Simulation summary

With r2SCAN+D3(BJ), we obtain for ordered GaTe0.5Se0.5 [R3m] (-2.25% biaxial strain in the (0001) plane) a calculated band gap of 1.10 eV. Experiment gives GaTe0.5Se0.5 (alloy, monoclinic, C2/m) a band gap of 1.8 eV (nanostructure, photoluminescence).
With DFT (LDA), we obtain for Nowotny–Juza lithium zinc phosphide a calculated band gap of 1.10 eV. Experimentally, it has a band gap of 2.04 eV (direct).